Calculated properties

## zinc-blende ZnSe in F-43m
r2SCAN+D4 results
calculated direct gap E<sub>g</sub>^dir: 1.91 eV
observed: band gap = 2.67 eV (300 K, direct)

## Ga<sub>2</sub>SrS<sub>4</sub> in Fddd, on the r2SCAN structure
PBEsol-1/2 results
calculated direct gap E<sub>g</sub>^dir: 4.10 eV

## WAg<sub>2</sub>O<sub>4</sub> in Pnn2, on the HSE06 structure
HSE06 with spin-orbit coupling results
calculated direct gap E<sub>g</sub>^dir: 3.32 eV
observed: optical gap = 3.22 eV (at an unstated temperature, on a commercial sample)

## InSb<sub>2</sub>Se<sub>4</sub>Br in C2/m
r2SCAN meta-GGA results
calculated direct gap E<sub>g</sub>^dir: 1.39 eV
observed: band gap = 1.35 eV (UV-vis diffuse reflectance)